Within DFT-r2SCAN, Ga3AlP2As2 in Amm2 (+2.4% uniaxial strain along [010], other dimensions held) (remark: doubtful: it includes the strain energy of another functional's geometry) is found to have an elastic strain energy of 11.51 meV/atom.
Within DFT-PBE, HfSiCSn in Pmm2 (remark: without LO-TO splitting) is found to have a maximum zone-center phonon frequency (no LO-TO splitting) of 799 cm-1.
Within DFT-HSE06, WSeTe in No. 186 (-0.75% biaxial strain in the (0001) plane) is found to have a theoretical direct band gap of 1.932 eV.
Mg6SnO7 in R-3m was studied in r2SCAN+rVV10 (remark: doubtful: it includes the strain energy of another functional's geometry), where its enthalpy of formation equals -2.6 eV atom⁻¹.
CdMgHF3 in No. 63 was studied in GLLB-SC (remark: doubtful), where its hole effective mass (harmonic mean over directions) equals 2.128 m_e.
BiNbLi2O6 in No. 146 (-2.4% uniaxial strain along [1-100], other dimensions held) was studied in DFT-PBEsol (remark: doubtful), where its hole effective mass (harmonic mean over directions) equals 1.686 m_e.
TiSnSr2O6 in No. 25 was studied in DFT-r2SCAN (remark: doubtful: it includes the strain energy of another functional's geometry), where its enthalpy of formation equals -3.0 eV atom⁻¹.
VNbN2 in P-3m1 (on the lattice of VMoN2) was studied in DFT-PBEsol, where its electronic DOS in a window of about ±0.2 eV centered on the Fermi energy equals 0.422 states/eV per atom and its mean carrier speed at the Fermi energy equals 2.890 10⁵ m/s.
Within DFT-PBEsol, PbSn2SeTe2 in No. 156 (remark: without LO-TO splitting) is found to have a maximum zone-center phonon frequency (no LO-TO splitting) of 141 cm-1.
CoNa2GeO4 in No. 31 was studied in PBE+U, where its maximum spin magnetic moment on a single atom equals 2.668 Bohr magnetons. Experimentally, CoNa2GeO4 (phase not stated) has an ordered moment of 3 μB (for Co, 1.2 K).
Within DFT-r2SCAN, SnHfPb2O6 in No. 25 is found to have a longest Hf–X distance (X = first-shell neighbor) of 2.127 Å.
WTiRu2O8 in P2/m (-0.75% uniaxial strain along [001]) was studied in DFT-r2SCAN, where its length of lattice vector a equals 4.773 Å, its lattice constant b equals 2.867 Å, its c lattice constant equals 9.416 Å, its density equals 7.242 g/cm³, its ⟨dNN⟩ equals 1.945 Å and its shortest center-to-vertex distance in the Ti coordination polyhedron equals 1.928 Å.
6H-SiC in P63mc was studied in DFT-PBE, where its average electron effective mass equals 0.50 m_e. As measured, it has an electron mass of 0.61 m_e (6H).
InLaBaO4 in No. 107 was studied in SevenNet-0 (machine-learned potential), where its wavenumber of the lowest-lying optical phonon at the Brillouin zone centre (negative if imaginary) equals -106.7 cm-1.
Within RPBE, Zn2SeTe in P3m1 is found to have a wavenumber of the lowest-lying optical phonon at the Brillouin zone centre (negative if imaginary) of 50.63 cm-1.
Within DFT-PBEsol, a 2D slab of Hf4P2Se3SCl2 is found to have a length of lattice vector a of 7.301 Å, a lattice constant b of 12.72 Å, a ⟨dNN⟩ of 2.547 Å and a z_max − z_min of the atomic positions of 3.122 Å.
Si2GeO6 in No. 21 (+2.25% biaxial strain in the (001) plane) was studied in DFT-PBEsol, where its average electron effective mass equals 0.53 m_e.
ordered AlP0.5As0.5 in No. 160 (+0.5% biaxial strain in the (0001) plane) was studied in HSE06@PBE, where its theoretical direct band gap equals 2.946 eV.
C5Si3 in P3m1 was studied in DFT-PBE (remark: doubtful: it includes the strain energy of another functional's geometry), where its enthalpy of formation equals 0.5 eV atom⁻¹.
Within DFT-HSE06, SnGeSb2Te5 in No. 8 (+2% biaxial strain in the (010) plane) is found to have a theoretical band gap of 0.0 eV.
Within DFT-PBEsol, Sn2Cu3Ni3 in No. 166 (at 20 GPa) is found to have an electronic DOS in a window of about ±0.2 eV centered on the Fermi energy of 0.384 states/eV per atom.
Ni in Im-3m was studied in RPBE, where its electronic DOS in a window of about ±0.2 eV centered on the Fermi energy equals 1.623 states/eV per atom, its mean carrier speed at the Fermi energy equals 2.703 10⁵ m/s, its spin polarization P close to the Fermi level equals -70.27 % and its maximum spin magnetic moment on a single atom equals 0.609 Bohr magnetons. Experiment gives Ni (Fm-3m) an ordered moment of 0.6 μB (for Ni, reduced to saturation at 0 K).
Mg2NiNb2O8 in C2/c was studied in PBE+U, where its length of lattice vector a equals 19.04 Å, its lattice constant b equals 5.997 Å, its c lattice constant equals 5.178 Å and its ∠(a, c) of the conventional cell equals 90.60 degrees.
Within DFT-PBEsol, PtTi3Si4 in No. 6 is found to have a shortest center-to-vertex distance in the Pt coordination polyhedron of 2.439 Å and a longest Pt–X distance (X = first-shell neighbor) of 2.762 Å.